DFT results

| Compound | Symmetry | System | Method | Remark | Result | experiment |
|---|---|---|---|---|---|---|
| ordered Ge0.875Sn0.125 | P3m1 | +2% biaxial strain in the (0001) plane | LDA | - | mean atomic volume 24.3 Å³/atom | - |
| CdSiNSb | P3m1 | +1.5% uniaxial strain along [1-100], other dimensions held | GGA-PBE | without LO-TO splitting | maximum zone-center phonon frequency (no LO-TO splitting) 832 cm⁻¹ | - |
| VOCl | Pmmn | +2.25% biaxial strain in the (001) plane | r²SCAN+D3(BJ) | without LO-TO splitting | maximum zone-center phonon frequency (no LO-TO splitting) 530 cm⁻¹ | - |
| zinc blende ZnSe | - | -1% biaxial strain in the (111) plane | SevenNet-0 (machine-learned potential) | - | mean atomic volume 23.3 Å³/atom | unstrained ZnSe (F-43m): volume 22.55 Å³/atom (diffraction) |
| MgS | P3m1 | +1% biaxial strain in the (0001) plane | r²SCAN | - | mean atomic volume 23.0 Å³/atom | unstrained MgS (Fm-3m): volume 17.61 Å³/atom (diffraction) |
| ZnPb | P-6m2 | on the lattice of CdPb | GGA-PBEsol | - | density of electronic states g(E) within roughly 0.2 eV on either side of the Fermi level 0.471 states/eV per atom | - |
| MgSnO2 | P4mm | at 4 GPa | r²SCAN+D3(BJ) | - | hole eff. mass (directional harmonic avg.) 0.851 m0 | - |
| RuWCN | P6_3mc | - | WC | - | calculated band-gap energy 0.00 eV | - |
| SrHF | F-43m | - | GGA-PBE | - | mean atomic volume 16.9 Å³/atom | - |
| Na2Ga | I4/mcm | - | MACE-MPA-0 (machine-learned potential) | - | mean atomic volume 27.6 Å³/atom | - |
| InScO3 | R32 | +1.5% shear strain between [1-100] and [0001] | GGA-PBEsol | - | calculated minimum vertical band gap 3.073 eV | - |
| rock salt InTe | - | -1.2% biaxial strain in the (001) plane | PBE+D3(BJ) | - | density of electronic states g(E) within roughly 0.2 eV on either side of the Fermi level 0.450 states/eV per atom; average v_F 10.04 10⁵ m/s; elastic strain energy 3.099 meV atom⁻¹; average of the two in-plane principal stresses (tension taken as positive) -1.249 GPa | - |